First-principles data

At the EAM (force field) level, Pd<sub>4</sub>AuCu (space group #123) shows a bulk modulus of 173 GPa. According to PET-OMat-S (machine-learned potential), IrCu<sub>2</sub>Al (space group #216) (remark: without LO-TO splitting) has a highest zone-center phonon of 299 cm-1. According to PBEsol+SOC, Y2ZnCo3 (space group R-3m) has a density of states within about 0.2 eV of the Fermi level of 1.211 states/eV per atom, a largest spin moment on one atom of 0.613 μB and a largest orbital moment on one atom, in size of 0.064 μB. At the PET-MAD-S 1.6 (machine-learned potential) level, ordered CsSr<sub>0.5</sub>Ca<sub>0.5</sub>Cl<sub>3</sub> (space group #225) shows a bulk modulus of 25 GPa. At the DFT (PBEsol) level, zincblende aluminum phosphide (space group #216) (biaxially strained by -1.5% in the (111) plane) shows a calculated band gap of 1.32 eV. When unstrained AlP (F-43m) is measured, the band gap is 2.45 eV (300 K). According to r2SCAN meta-GGA, HfTaNiSi<sub>3</sub> (space group #38) has a formation energy of -0.44 eV/atom. According to DFT (PBEsol), ordered K<sub>0.5</sub>Na<sub>0.5</sub>CuSe (space group #164) (biaxially strained by -3% in the (0001) plane) has an energy relative to the unstrained cell of 21.50 meV/atom and a mean in-plane stress, positive in tension of -5.689 GPa. At the DFT (PBEsol) level, AgCNS (space group R3m) (+1% uniaxial strain along [1-100]) (remark: without LO-TO splitting) shows a highest zone-center phonon of 2164 cm-1. Experiment gives unstrained AgCNS (C2/c) a highest zone-centre phonon of 2150 cm⁻¹ (powder, Raman). At the TM level, ordered Mg<sub>0.5</sub>Hg<sub>0.5</sub>Se (space group #122) shows a volume of 27.5 Å³/atom. According to rev-vdW-DF2, ordered AgAl<sub>0.5</sub>Ga<sub>0.5</sub>S<sub>0.5</sub>Se<sub>1.5</sub> (space group #1) (remark: doubtful: it includes the strain energy of another functional's geometry) has a formation energy of -0.55 eV/atom. According to WC, LuIn2GaO6 (space group P-6m2) has a calculated smallest direct gap of 1.496 eV. According to rev-vdW-DF2, titanium triselenide (space group #63) (using the TiS<sub>3</sub> cell parameters) has a density of states within about 0.2 eV of the Fermi level of 0.281 states/eV per atom. At the rev-vdW-DF2 level, Mo<sub>6</sub>AlSi (space group #200) shows a volume of 14.9 Å³/atom. At the r²SCAN+D3(BJ) level, antifluorite magnesium silicide shows a volume of 20.9 Å³/atom. When Mg2Si (Fm-3m) is measured, the volume is 21.34 Å³/atom (diffraction). At the BEEF-vdW level, CuIn<sub>2</sub>AsSe<sub>2</sub> (space group #119) (biaxially strained by +3% in the (001) plane) shows an energy relative to the unstrained cell of 8.121 meV/atom and a mean in-plane stress, positive in tension of 1.568 GPa. At the MACE-MPA-0 (machine-learned potential) level, Sc<sub>3</sub>PdO (space group #140) shows a volume of 16.7 Å³/atom.